r²SCAN+U run on CuNiVO4 (Cmcm), (010) surface, on: cation finished: H₂O adsorption energy at a metal or metalloid cation site = -1.05 eV, adsorption energy difference (CO minus H₂O) at a metal or metalloid cation site = 0.09 eV
r2SCAN run on Cs2Mg8SbAs5 (P4/mmm) finished: bulk modulus = 28 GPa
r2SCAN run on BaSrHf2O6 (Fm-3m) finished: calculated direct band gap = 4.28 eV
r2SCAN run on Ta₄AlC₃ MAX phase finished: shear modulus = 159 GPa, Young's modulus = 393 GPa; vs measured: shear modulus 132 GPa, Young's modulus 324 GPa (β, 413 MAX phase)
r2SCAN run on Be₃₁InAsTe₃₁ (Cm) finished: ΔHf = -0.45 eV atom⁻¹
r2SCAN run on Pd₅Ge₃ (C2/c), (313̄) surface plane finished: surface energy γ = 1.09 J/m^2
r2SCAN run on ZnGaAsS (Pmm2) finished: calculated direct band gap = 1.14 eV
r2SCAN run on Mn₅AlB₆ (Pmmm) finished: V/N = 8.8 Å3/atom
r²SCAN+D4 run on AgCuSb₂S₄ (C2/c) finished: shear modulus = 14 GPa, Young's modulus = 35 GPa
r2SCAN run on RhIn₂ (P4/mmm) finished: ρ = 8.72 g cm⁻³, formation energy with respect to competing phases = 17 meV per atom, cohesive energy of the solid = 3.84 eV atom⁻¹, N(EF) = 0.46 per eV per atom
r2SCAN run on Ba6Sn5O16 (I4/mmm) finished: bulk modulus = 142 GPa
r²SCAN+rVV10 run on Ca₇AgCu₆O₁₂Cl₄ (P1) finished: magnetization M = 0.02 μB/atom
r2SCAN run on CsMn₆Ge₂ (P4/mmm) (remark: the magnetic order is undecided) finished: maximum atomic magnetic moment μ_max = 3.94 Bohr magnetons, magnetisation μ0M = 0.00 T, abs(P(EF)) = 0.00 %
r2SCAN run on ScHf4N4 (C2/m) finished: ρ = 11.76 g cm⁻³, formation energy with respect to competing phases = 47 meV per atom, cohesive energy of the solid = 7.19 eV atom⁻¹, N(EF) = 0.36 per eV per atom
r2SCAN run on BaAgCuSiSe₄ (I4̄) finished: ρ = 5.40 g cm⁻³, formation energy with respect to competing phases = 23 meV per atom, cohesive energy of the solid = 3.85 eV atom⁻¹
learned potential, on a structure that it relaxed and DFT didn't run on NiMoN2 (P63/mmc), (0001) surface, slab: large finished: E_ads(H) from an ML potential on its own relaxed geometry without DFT relaxation = -1.50 eV